## Cs4HfSe4 (P4_2/nmc), no spin
GGA-PBE results
theoretical band gap: 2.55 eV

## Se2Y (P2_1/c)
r2SCAN meta-GGA results
theoretical band gap: 0.23 eV

## Pt2Sn3 (P6_3/mmc)
r2SCAN meta-GGA results
theoretical band gap: 0.00 eV

## Li2MgSi (F-43m)
HSE06 hybrid DFT results
theoretical band gap: 0.45 eV

## Cl6Cs2LuRb (Fm-3m)
r²SCAN0 results
theoretical band gap: 7.46 eV

## Lu2O4Yb (Fd-3m)
r²SCANh results
theoretical band gap: 1.30 eV

## cubic Rb2S
GGA-PBE results
theoretical band gap: 1.96 eV

## BiCuO8W2 (P-1)
HSE06 hybrid DFT results
theoretical band gap: 2.37 eV
experiment: smallest direct gap = 1.95 eV (triclinic, powder, UV-vis absorption)

## AlBa12Ho7O24 (P-1)
HSE06 hybrid DFT results
remark: 4f levels left out
theoretical band gap: 4.84 eV

## LiNaO4W (R-3)
HSE06 hybrid DFT results
theoretical band gap: 6.54 eV

## AuF4Li (I4/mcm)
r2SCAN meta-GGA results
theoretical band gap: 2.33 eV

## AuCl10Cs4Sb (P4/mmm)
HSE06 hybrid DFT results
theoretical band gap: 0.40 eV

## hexagonal AgNiO2 (P6_3/mmc)
r2SCAN meta-GGA results
theoretical band gap: 0.00 eV

## beta-As2Mg3 (P-3m1)
HSE06 hybrid DFT results
theoretical band gap: 1.52 eV
experiment: As2Mg3 (cubic, Ia-3): band gap = 2.6 eV

## Ag3Cl2F4 (C2/m)
r2SCAN meta-GGA results
theoretical band gap: 0.18 eV

## FeSb5Zr3 (P-62m)
r2SCAN meta-GGA results
theoretical band gap: 0.00 eV

## FeLiO4Sn (Cmc2_1)
r²SCAN+U results
theoretical band gap: 2.05 eV

## Ta4Ge2B3 (P63/mcm)
r2SCAN meta-GGA results
theoretical band gap: 0.00 eV

## BLiO8S2 (C2)
HSE06 hybrid DFT results
theoretical band gap: 8.71 eV

## Li2NbO6Os (Pc)
r2SCAN meta-GGA results
theoretical band gap: 0.74 eV

## Ag2BeO2 (Ibam)
HSE06 hybrid DFT results
theoretical band gap: 2.38 eV

## RbSbSe3 (C2/m)
optB86b-vdW results
theoretical band gap: 0.98 eV

## BeO6P2 (P2_1/c)
DD-r²SCANH results
theoretical band gap: 10.89 eV

## NaAlS2 (I-42d)
r2SCAN meta-GGA results
theoretical band gap: 4.39 eV